Calculated properties

[SevenNet-0 (machine-learned potential)] ZrPbSc2O6 (space group R3): single-crystal elastic constant C44 = 50.66 GPa, ν_VRH = 0.321, polycrystalline P-wave velocity = 5.903 km s⁻¹, polycrystalline transverse sound velocity = 3.034 km s⁻¹, elastic Debye temperature θD = 425.4 K
[DFT-PBEsol] HgTl2Cl2 (space group I4/mmm): single-crystal elastic constant C44 = -4.45 GPa
[MACE-MPA-0 (machine-learned potential)] Ca5Bi2O2 (space group P4/mmm): single-crystal elastic constant C44 = 32.16 GPa, maximum zone-centre vibrational frequency of the computational cell = 386.2 1/cm, ν_VRH = 0.235, polycrystalline P-wave velocity = 4.156 km s⁻¹, polycrystalline transverse sound velocity = 2.447 km s⁻¹, elastic Debye temperature θD = 275.8 K
[PET-OMAD-S (machine-learned potential)] Al2ZnCuBa2 (space group P-6m2): single-crystal elastic constant C44 = 14.58 GPa, ν_VRH = 0.359, polycrystalline P-wave velocity = 3.435 km s⁻¹, polycrystalline transverse sound velocity = 1.609 km s⁻¹, elastic Debye temperature θD = 177.9 K
[MACE-MPA-0 (machine-learned potential)] Mg2Hg2SSe3 (space group P3m1): single-crystal elastic constant C44 = 13.65 GPa, ν_VRH = 0.345, polycrystalline P-wave velocity = 3.495 km s⁻¹, polycrystalline transverse sound velocity = 1.700 km s⁻¹, elastic Debye temperature θD = 187.1 K
[MACE-MPA-0 (machine-learned potential)] NiRu2W (space group P4/mmm): single-crystal elastic constant C44 = 172.2 GPa, ν_VRH = 0.301, polycrystalline P-wave velocity = 6.116 km s⁻¹, polycrystalline transverse sound velocity = 3.261 km s⁻¹, elastic Debye temperature θD = 455.2 K
[PET-OMAD-S (machine-learned potential)] ordered In0.5Al0.5Se (space group I4/mcm): single-crystal elastic constant C44 = 21.48 GPa, maximum zone-centre vibrational frequency of the computational cell = 421.6 1/cm, ν_VRH = 0.201, polycrystalline P-wave velocity = 3.484 km s⁻¹, polycrystalline transverse sound velocity = 2.130 km s⁻¹, elastic Debye temperature θD = 240.3 K
[DFT-r2SCAN] erbium dialuminide (space group P6/mmm): single-crystal elastic constant C44 = 84.46 GPa, maximum local spin moment = 2.868 μB, ν_VRH = 0.153, polycrystalline P-wave velocity = 5.264 km s⁻¹, polycrystalline transverse sound velocity = 3.369 km s⁻¹, elastic Debye temperature θD = 404.3 K [expt.: ErAl2 (Fd-3m): ordered moment 8.3 μB (for Er, neutron powder diffraction)]